First-principles data

crystal & space group & case & experiment & theory & result \\
\hline
MgZn2PBr3 & Pm & on the lattice of CdZn2PBr3 & - & DFT-PBEsol & static dielectric constant 8.0 \\
cubic Bi1 Cl6 Cs2 In1 & Fm$\bar{3}$m, no. 225 & - & - & B1WC & calculated band gap 1.63 eV \\
trigonal Cd4 Hg2 S1 Te5 & P3m1, no. 156 & biaxial ε$_{∥}$ = +2%, (0001) plane & - & Stillinger-Weber (force field) & volume 33.0 Å³/atom \\
monoclinic ordered CdI$_{1.5}$Cl$_{1.5}$ & C2, no. 5 & - & - & N12 & volume 51.6 Å³/atom \\
SnWPt2S4Se4 & C2/m & - & - & r2SCAN+rVV10 & formation energy -0.49 eV/atom \\
cubic Hf1 In1 Pd2 & Fm$\bar{3}$m, no. 225 & - & - & r2SCAN+D3(BJ)-ATM & density of states within about 0.2 eV of the Fermi level 0.548 states/eV per atom; mean Fermi velocity 4.880 10⁵ m/s \\
tetragonal Ca1 Pd2 Si2 Sr1 & P4mm, no. 99 & - & - & HSE12s+SOC & density of states within about 0.2 eV of the Fermi level 0.557 states/eV per atom \\
In6NP4As & R3 & +2% biaxial strain in the (0001) plane, other dimensions held & - & SevenNet-l3i5+D3(BJ) (machine-learned potential) & lowest optical phonon at the zone centre (negative if imaginary) 61.37 cm⁻¹ \\
trigonal Cs1 H6 In1 Li1 Rb1 & P3m1, no. 156 & ε$_{biax}$ = +1.6% in the (0001) plane, all other strains zero & - & DFT-r2SCAN & energy relative to the unstrained cell 1.223 meV/atom; mean in-plane stress, positive in tension 0.689 GPa \\
monoclinic As1 Au2 Cs3 K1 P1 & Pm, no. 6 & biaxial ε$_{∥}$ = -1%, (001) plane & - & r2SCAN+SOC & calculated band gap 0.93 eV \\
SnCl2 & C2/m & +2.4% biaxial strain in the (100) plane & unstrained SnCl2 (Pnma): volume 26.49 Å³/atom (diffraction) & rVV10 & volume 27.9 Å³/atom \\
CdZn5Se6 & P-4m2 & - & CdZn5Se6 (alloy, F-43m): band gap 2.43 eV (295 K, free-exciton photoluminescence) & DFT-HSE06 & calculated band gap 2.17 eV \\
tetragonal Ag1 Ga6 La1 & P4/mmm, no. 123 & - & - & DFT-HSE06 & calculated band gap 0.00 eV \\
CdBiS2I & C2/m & - & - & DFT-PBEsol & hole mass (harmonic mean over directions) 0.860 m_e; shear modulus (Hill average) 19.32 GPa; Young's modulus (Hill average) 50.10 GPa; Poisson's ratio (Hill average) 0.297; longitudinal speed of sound in a polycrystal 3.199 km/s \\
tetragonal Ge1 In1 Na1 O4 & I$\bar{4}$, no. 82 & - & - & evGW0@PBEsol & calculated smallest direct gap 5.085 eV \\
cubic Ba1 O3 Ta1 & Pm$\bar{3}$m, no. 221 & - & - & AM05 & density of states within about 0.4 eV of the Fermi level 0.229 states/eV per atom \\